rhombohedral Cl6Na2PbSn [R3], -3% uniaxial strain along [0001] by PBEsol => computed smallest direct gap 3.268 eV
As2S3 [Pmn21], on the lattice of P2S3 by rVV10 => mean distance to the nearest neighbour 2.322 Å, mean distance from the As site to its 3 nearest neighbours 2.339 Å
hexagonal manganese monogermanide [P6/mmm] by r2SCAN (remark: without LO-TO splitting) => highest zone-center phonon 338 cm⁻¹
Nb4AlSnC2 [P-6m2] by LDA => density of states within about 0.2 eV of the Fermi level 0.431 states/eV per atom
tetragonal AlBaLiSb2 [I-4m2] by PBEsol => volume 27 Å³ per atom
orthorhombic K3ORb3S2 [Fmm2] by r2SCAN+D3(BJ)-ATM (remark: without LO-TO splitting) => highest zone-center phonon 372 cm⁻¹
orthorhombic SSb3Sc4 [Cmmm] by MACE-MPA-0 (machine-learned potential) (remark: without LO-TO splitting) => highest zone-center phonon 239 cm⁻¹
tetragonal Au2GaSnSr [I-4m2] by vdW-DF2 (remark: doubtful: it relaxed to a cell whose proportions differ from the given one's by over 8%) => formation energy -0.5 eV per atom
TiVAl6 [P4/mmm] by LDA => volume 15 Å³ per atom
NiSn [P63/mmc] by HSE06 => volume 17 Å³ per atom; vs experiment: volume 18.18 Å³/atom (diffraction)
orthorhombic HfO5Y2 [Cmcm] by PET-MAD-S 1.6 (machine-learned potential) => mean lattice thermal conductivity at 300 K 6.083 W/(m K), mean lattice thermal conductivity at 300 K with a single isotope of each element 6.091 W/(m K)
ilmenite-type zinc metatitanate, +0.75% uniaxial strain along [0001] by r2SCAN+D3(BJ)-ATM => volume 10 Å³ per atom
rhombohedral Hg4Se2Te5Zn3 [R3m], +0.8% biaxial strain in the (11-20) plane by r2SCAN => strain normal to the (11-20) plane -0.740 %
cubic AsBaO3 [Fm-3m] by LDA => highest zone-centre vibration of the computed cell 575.4 cm⁻¹
monoclinic O2Ru2S4Sr [C2], -1% biaxial strain in the (001) plane by MACE-MPA-0 (machine-learned potential) (remark: doubtful: it relaxed to a cell whose proportions differ from the given one's by over 8%; without LO-TO splitting) => highest zone-center phonon 431 cm⁻¹
trigonal BaO6PbW [P312] by HISS => computed band gap 3.3 eV
Mg2ZrN2 [P-3m1] by HISS => volume 14 Å³ per atom
Tl4As3Bi [P-43m] by MACE-MPA-0 (machine-learned potential) => lowest optical phonon at the zone centre (negative if imaginary) 12.31 cm⁻¹
cubic sodium thioantimonate [P-43m] by optB88-vdW (remark: doubtful) => electron effective mass 0.52 electron masses
orthorhombic AlGa3N2P2 [Cmm2] by HSE06 => volume 15 Å³ per atom
orthorhombic Ag2Ga4HgSm2Zn [C222] by rVV10+U => volume 22 Å³ per atom
trigonal BeMgS4Zn2 [P3m1] by r2SCAN => electron effective mass 0.25 electron masses
tetragonal Al7As2P2Sb3 [I-4m2] by PBEsol => elastic constant C13 50.27 GPa, elastic constant C33 96.06 GPa, elastic constant C44 44.52 GPa, Poisson's ratio (Hill average) 0.275, Vickers hardness (empirical estimate) 5.324 GPa, longitudinal speed of sound in a polycrystal 5.546 km/s
trigonal EuMn2P2 [P-3m1], on the lattice of EuMn2As2 by r2SCAN+SOC => magnetic moment 2.5 μB per atom
hexagonal ordered Sn0.5Ge0.5 [P-6m2], -1.5% uniaxial strain along [0001] by PET-OMat-S (machine-learned potential) => energy relative to the unstrained cell 1.871 meV/atom, uniaxial stress, positive in tension -1.335 GPa
rhombohedral ordered PbS0.4Se0.6 [R3m] by LDA => volume 34 Å³ per atom
tetragonal Al3CaOs2 [P4/mmm] by LDA => density of states within about 0.2 eV of the Fermi level 0.683 states/eV per atom
La2PdCu [Amm2] by PBEsol => lowest optical phonon at the zone centre (negative if imaginary) 71.26 cm⁻¹, electron-phonon coupling constant λ 0.783, electrons' mean free path at 300 K 2.413 nm
trigonal ordered Ga0.875Al0.125S [P3m1], +0.5% uniaxial strain along [11-20] by HSE06+D3(BJ) => volume 21 Å³ per atom
rhombohedral ordered Si0.3Ge0.7 [R3m], -2% biaxial strain in the (0001) plane by r2SCAN => lattice constant a 3.880 Å, lattice constant c 48.82 Å, density 4.638 g/cm³, mean distance to the nearest neighbour 2.390 Å, shortest distance from Ge to its first shell of neighbours 2.383 Å, longest distance from Ge to its first shell of neighbours 2.444 Å
trigonal Al2GaN6Sc3 [P3m1] by PET-MAD-S 1.6 (machine-learned potential) => volume 13 Å³ per atom
tetragonal Co2LaPbSi [I4mm] by LDA => density of states within about 0.2 eV of the Fermi level 0.799 states/eV per atom